DFT results

magnesium metasilicate post-perovskite, +3.38% shear, axes [010] and [100] | r2SCAN (remark: without LO-TO splitting) | highest-frequency Γ mode without LO–TO splitting 831 1/cm [experiment: unstrained MgSiO3 (R-3): highest zone-centre phonon = 802 cm⁻¹ (powder, 293 K, Raman spectroscopy)]